{"formula": "C8H9BrN2O3", "sg": "P-1, no. 2", "xc": "r2SCAN+D3(BJ)", "atomic volume [Å³ per atom]": 11, "experimental value": "volume = 10.96 Å³/atom (298 K, diffraction)"}
{"formula": "Zn2GaMg", "sg": "Pmma, no. 51", "xc": "hybrid DFT (HSE06)", "atomic volume [Å³ per atom]": 17}
{"formula": "Sr2AgCuS2F2", "sg": "P-4m2, no. 115", "xc": "hybrid DFT (HSE06)", "atomic volume [Å³ per atom]": 18}
{"formula": "V10Fe", "sg": "C2/m, no. 12", "xc": "hybrid DFT (HSE06)", "atomic volume [Å³ per atom]": 13}
{"formula": "cubic ScPb2TaO6", "sg": "Fm-3m", "case": "at 6 GPa", "xc": "DFT (r2SCAN)", "atomic volume [Å³ per atom]": 13}
{"formula": "Ti5Ta4Co", "sg": "P4/mmm, no. 123", "xc": "EAM (force field)", "remark": "doubtful: it relaxed to a cell whose proportions differ from the given one's by over 8%", "atomic volume [Å³ per atom]": 17}
{"formula": "C6At6", "sg": "P21/c", "xc": "HSE06+D3(BJ)", "atomic volume [Å³ per atom]": 25}
{"formula": "LaLuAl2O6", "sg": "P-3m1, no. 164", "xc": "hybrid DFT (HSE06)", "atomic volume [Å³ per atom]": 12}
{"formula": "V2RuNi2Si4", "sg": "P3m1", "xc": "DFT-LDA", "atomic volume [Å³ per atom]": 14}
{"formula": "AgAlS2 (silver aluminium sulfide)", "sg": "R3m, no. 160", "xc": "PET-MAD-S 1.6 (machine-learned potential)", "atomic volume [Å³ per atom]": 18, "experimental value": "AgAlS2 (P3m1): volume = 18.14 Å³/atom (diffraction)"}
{"formula": "SnS2 (tin disulfide)", "sg": "P21/c, no. 14", "case": "(100)-plane biaxial strain: -2%", "xc": "r2SCAN+D3(BJ)", "atomic volume [Å³ per atom]": 27}
{"formula": "CsMg4SbBi2", "sg": "P4/mmm", "xc": "DFT (PBEsol)", "atomic volume [Å³ per atom]": 32}